- Co2RuTa (100) in I4/mmm, No. 139, thickness t = 3.7 Å: DFT (LDA) (remark: doubtful: it includes the strain energy of another functional's geometry) γ_surf 3.43 J m-2
- InLaMgSr (110) in F-43m, No. 216, thickness t = 8.4 Å: DFT-r2SCAN γ_surf 0.68 J m-2
- Ga2Ni8Sb, (001) thin film, ≈11-Å-thick layer with the outermost Ni substituted by Ru, indices in the ordered crystal's lattice basis: DFT-HSE06 density of states within about 0.2 eV of the Fermi energy 0.271 states/eV per atom, degree of spin polarisation around E_F 18.73 %, largest local spin magnetic moment μ_spin 1.521 μB
- Cu2ScMg (110) in Fm-3m, No. 225, thickness t = 4.5 Å: TM electron work function 3.67 eV
- GaInScN3 in C2, No. 5, V_N^{×} (site 3 of 3), 36-atom supercell, referenced to the pure elements: r2SCAN+rVV10+SOC (remark: doubtful: it includes the strain energy of another functional's geometry) E_form 3.21 eV
- Ir8Nb3Ta in P1, No. 1: PBEsol+DMFT maximum PM-phase persistent d-shell moment 0.084 μB, largest unscreened (instantaneous) d-shell local moment 1.692 μB, QP mass enhancement 1.022
- TiScSi (001) in P4/nmm, No. 129, thickness t = 14.3 Å: optPBE-vdW electron work function 3.40 eV
- Pt2IrMo3 in P2/m, No. 10: DFT (LDA) (remark: doubtful: it includes the strain energy of another functional's geometry) formation energy per atom -0.37 eV/atom
- Al2CuTi6 in P-62m, No. 189: DFT-PBEsol formation energy per atom -0.20 eV/atom
- InAuMg (110) in F-43m, No. 216, thickness t = 11.4 Å: TASK (remark: doubtful) density of states within about 0.2 eV of the Fermi energy 0.403 states/eV per atom
- Zn2NBr (100) in Pna21, No. 33, thickness t = 12.4 Å: SOGGA E_vac − E_CBM 4.05 eV
- WSi2C3 in P3m1: MS2 density of states within about 0.4 eV of the Fermi energy 0.293 states/eV per atom
- Cd2SeTe in I-42d, (110) surface, 6.7 Å film: BLYP E_vac − E_CBM 3.89 eV
- Zn3MgSTe3 in Amm2, No. 38, Br_S, sublattice concentration 1/4: SCAN+rVV10 calculated maximum gap around the Fermi energy 0.983 eV, calculated highest occupied to lowest unoccupied eigenvalue gap 0.000 eV
- TiHfN in P3m1, No. 156, Ti_Hf^{×}, 27-atom simulation cell: r2SCAN+SOC density of states within about 0.4 eV of the Fermi energy 0.705 states/eV per atom
- TiCr2 in Fd-3m: v2-sregTM density of states within about 0.4 eV of the Fermi energy 0.656 states/eV per atom
- FeLa3O6 in Cmc21, No. 36, N_O (site 3 of 4), 4.17% N-doped: DFT (LDA) cell spin magnetic moment 19 μB, largest local spin magnetic moment μ_spin 3.896 μB
- Au3Cu2Ge in P4/mmm, (110) surface, 8.8 Å film: SCAN+rVV10 calculated electronic band gap 0.00 eV
- bct Sn in I4/mmm, (001) surface, 21.9 Å film: DFT-HSE06 density of states within about 0.2 eV of the Fermi energy 0.448 states/eV per atom
- AlY6Sb2 (10-10) in P-62m, No. 189, thickness t = 7.1 Å: DFT-r2SCAN γ_surf 0.92 J m-2
- beta-CrRbCl3 (100) in C2/m, No. 12, thickness t = 18.0 Å: PBEsol+DMFT (remark: not the ground state) calculated electronic band gap 2.03 eV
- LaAuPH in P3m1: PET-OMat-S+D3(BJ) (machine-learned potential) B_0 91 GPa
- PbRa2TeO6 in Fm-3m, No. 225, Al_Pb, sublattice concentration 1/4: r2SCAN+rVV10 (remark: doubtful) ΔE_sub -0.87 eV
- FeNi4Zn3 in P4/mmm: DFT-r2SCAN density of states within about 0.4 eV of the Fermi energy 0.473 states/eV per atom, degree of spin polarisation around E_F -31.70 %, largest local spin magnetic moment μ_spin 3.152 μB
- tetragonal LaOBiS2: r2SCAN+D3(BJ) lattice parameter a 4.027 Å, unit-cell parameter c 13.97 Å, ρ_calc 6.276 g/cc, average nearest-neighbour interatomic distance 2.515 Å, mean La–neighbor distance (4 nearest neighbors) 2.370 Å; vs experimental value: a = 4.065, c = 13.861 Å (tetragonal layered, CeOBiS2 type, 300 K, synchrotron powder XRD)
- AgAuCuSn in P21/m, (001) surface, 10.4 Å film: DFT-PBEsol γ_surf 0.72 J m-2
- In3P2As (010) in Cc, No. 9, thickness t = 18.9 Å: DFT-PBEsol γ_surf 0.62 J m-2
- Al3FeMn2 in P4/mmm, No. 123, Pb_Al (13-fold site), sublattice concentration 1/12: SevenNet-l3i5 (machine-learned potential) ΔE_sub 2.52 eV
- HfCu2S3 (100) in P21/m, No. 11, thickness t = 6.0 Å: DFT-HSE06 E_vac − E_CBM 3.75 eV
- NiPd2Co7 in P3m1, No. 156, Cu_Co (site 4 of 7), 14.3% Cu-doped: DFT-HSE06 density of states within about 0.4 eV of the Fermi energy 0.372 states/eV per atom, degree of spin polarisation around E_F -39.00 %, cell spin magnetic moment 12.94 μB, largest local spin magnetic moment μ_spin 2.172 μB
- Fe7Co2PtNi4 in P2/m, Cu substituting for Co, 1 in 4: MACE-MPA-0 (machine-learned potential) ΔE_sub 0.14 eV
- SrPtAs in I41md: DFT-HSE06 density of states within about 0.4 eV of the Fermi energy 0.329 states/eV per atom